Calculations on SnZrHfSe6 in P312 (-1.5% (0001) biaxial strain, out-of-plane dimension fixed) with B1WC yield a calculated smallest direct gap of 0.976 eV.

With HSE06+D3(BJ), we obtain for AlCuCOCl4 in P-1 (ε_[100] = -1%, uniaxial) (remark: doubtful: the cell may not be fully relaxed) a calculated smallest direct gap of 5.558 eV.

Experiment gives PbS (rocksalt, Fm-3m) a smallest direct gap of 0.41 eV (300 K, direct). Calculations on PbS in P21/m with DD-RSH-CAM yield a calculated smallest direct gap of 1.589 eV.

With r2SCAN+D3(BJ)-ATM, we obtain for Al2SrBa2As4 in C2/m a calculated smallest direct gap of 0.614 eV.

As measured, unstrained AlAgS2 (I-42d) has a band gap of 3.13 eV (single crystal, room-temperature gap). Calculations on AlAgS2 in P3m1 ((11-20) plane strained biaxially by -0.75%) with DFT-LDA yield a calculated smallest direct gap of 1.978 eV.

In the lab, Mg0.5Zn0.5O (alloy, P63mc) shows a band gap of 4.5 eV (film). With PBE0, we obtain for ordered Mg0.5Zn0.5O in P-3m1 (at 10 GPa) a calculated smallest direct gap of 4.761 eV.

In experiments on SiC (3C, F-43m) at ambient pressure, the smallest direct gap is 6.0 eV (298 K). With HSEsol, we obtain for 10H-SiC in P3m1 (at 12 GPa) a calculated smallest direct gap of 4.093 eV.

Calculations on Li2NaSb in Amm2 with HSE06 hybrid DFT yield a calculated smallest direct gap of 0.968 eV.

Calculations on WBi6O12 in R-3 ([1-100]–[11-20] shear strain: +3%) with B1WC yield a calculated smallest direct gap of 3.650 eV.

With HISS, we obtain for Cd2MgS3 in P3m1 (-3% (0001) biaxial strain, out-of-plane dimension fixed) a calculated smallest direct gap of 3.048 eV.

With HSE06 hybrid DFT, we obtain for Cs3Fr3H2Cl4 in C2/m a calculated smallest direct gap of 3.897 eV.

Calculations on KAsF4 in C2 ((001) plane strained biaxially by +1.5%) with QSGW yield a calculated smallest direct gap of 9.824 eV.

Calculations on ordered Mg0.4Cd0.6S in R-3m with optB88-vdW yield a calculated smallest direct gap of 1.358 eV.

Calculations on HfK2H6 in P-62m ((0001) plane strained biaxially by +0.5%) with WC yield a calculated smallest direct gap of 3.981 eV.

When Mg0.25Zn0.75O (alloy, wurtzite, P63mc) is measured, the band gap is 3.8 eV (film, 300 K, optical absorption). Calculations on ordered Mg0.25Zn0.75O in Cmmm (ε_[100] = -1.6%, uniaxial) with r2SCAN meta-GGA yield a calculated smallest direct gap of 2.047 eV.

Calculations on SnMg6O8 in Fm-3m with DD-RSH-CAM yield a calculated smallest direct gap of 7.550 eV.